DFT results

- C3GeSi4 [Cm], -0.75% axial strain in the [010] direction: DFT-PBE volume 12.8 Å3/atom
- ordered Ge0.25Si0.75O2 [Immm], biaxially strained by +0.75% in the (001) plane: DFT-PBE volume 8.6 Å3/atom
- BaCu2O5Y [P4/mmm], biaxially strained by -0.75% in the (001) plane: PET-OMAD-S (machine-learned potential) volume 12.0 Å3/atom
- WZ indium(III) phosphide, +1.6% axial strain in the [1-100] direction: Vashishta (force field) volume 26.0 Å3/atom [lab value: unstrained InP (F-43m): volume = 25.27 Å³/atom (diffraction)]
- C40 tantalum disilicide, biaxially strained by -2.25% in the (11-20) plane: MACE-MPA-0 (machine-learned potential) volume 14.0 Å3/atom [lab value: unstrained TaSi2 (P6422): volume = 14.47 Å³/atom (diffraction)]
- PbSb2Te4 [R-3m], biaxially strained by +4.5% in the (0001) plane: rev-vdW-DF2 volume 34.5 Å3/atom
- tetragonal yttrium oxychloride [P4/nmm]: DFT (LDA) volume 15.8 Å3/atom [lab value: volume = 16.75 Å³/atom (diffraction)]
- LaCo2Si [R-3m]: PET-OMat-S (machine-learned potential) volume 17.4 Å3/atom
- B2SiV5 T2 phase, biaxially strained by -1.6% in the (100) plane: DFT-r2SCAN volume 10.8 Å3/atom [lab value: unstrained B2SiV5 (I4/mcm): volume = 11.38 Å³/atom (diffraction)]
- CIn2O [P-6m2]: DFT (LDA) volume 14.8 Å3/atom
- L10 PdPt: rVV10 volume 16.0 Å3/atom
- C14 Cr2Zr [P63/mmc]: PET-OMat-S (machine-learned potential) volume 15.1 Å3/atom [lab value: volume = 15.54 Å³/atom (diffraction)]
- O4TaTi [P-4m2], external pressure of 8 GPa: RPBE volume 10.3 Å3/atom
- chromium difluoride [P21/c], biaxially strained by +1.2% in the (100) plane: CHGNet 0.3.0+D3(BJ) (machine-learned potential) volume 13.2 Å3/atom [lab value: unstrained CrF2 (P21/c): volume = 12.96 Å³/atom (diffraction)]
- ordered Sn1.5Ge1.5N4 [C2], +1% axial strain in the [100] direction: PET-OMAD-S (machine-learned potential) volume 13.0 Å3/atom
- ordered ZnS0.6Se0.4 [Cm], +3% axial strain in the [001] direction: PET-MAD-S 1.6 (machine-learned potential) volume 21.1 Å3/atom
- Co12TaTiW2 [Amm2], biaxially strained by -0.75% in the (001) plane: EAM (force field) volume 12.3 Å3/atom
- BGaP2 [R3m]: PBE+D3 volume 15.9 Å3/atom
- cadmium(II) fluoride [P42/mnm], biaxially strained by +2.4% in the (001) plane: PET-MAD-S 1.6 (machine-learned potential) volume 15.6 Å3/atom [lab value: unstrained CdF2 (Fm-3m): volume = 13.03 Å³/atom (diffraction)]
- ordered Cd0.5Zn0.5Se [P3m1], +1% axial strain in the [0001] direction: Stillinger-Weber (force field) volume 25.2 Å3/atom
- O7Ta2Zn2 [Fd-3m]: DFT-PBEsol volume 11.9 Å3/atom
- AsFeSi [F-43m]: MACE-MPA-0 (machine-learned potential) volume 14.0 Å3/atom
- ordered GaP0.6As0.4 [R3m]: GFN1-xTB (tight binding) volume 23.0 Å3/atom
- F6MnPt [R-3]: DFT-PBE (remark: not the ground state) volume 14.6 Å3/atom [lab value: volume = 13.30 Å³/atom (diffraction)]
- MoSTe [R3m]: rev-vdW-DF2 volume 21.0 Å3/atom
- cubic SrTiO3 [Pm-3m]: DFT-PBE volume 12.2 Å3/atom [lab value: volume = 11.91 Å³/atom (diffraction)]
- Hf2O6Ti [P-3m1]: MACE-MPA-0 (machine-learned potential) volume 10.4 Å3/atom
- Pb2TiSnO6 [Pmm2], at 2 GPa: MACE-MPA-0 (machine-learned potential) volume 13.5 Å3/atom
- LaPt5 [P6/mmm], +0.8% axial strain in the [1-100] direction: optB88-vdW volume 19.3 Å3/atom [lab value: unstrained LaPt5 (P6/mmm): volume = 18.42 Å³/atom (diffraction)]
- FePtNi6 [Pmm2], +2% biaxial strain in the (010) plane: MACE-MPA-0 (machine-learned potential) volume 12.0 Å3/atom
- CaTiO3 [Amm2]: DFT-PBE volume 12.0 Å3/atom [lab value: CaTiO3 (Pnma): volume = 11.17 Å³/atom (298 K, diffraction)]
- bcc indium, -2% axial strain in the [111] direction: MS2 volume 25.6 Å3/atom [lab value: unstrained In (I4/mmm): volume = 26.02 Å³/atom (diffraction)]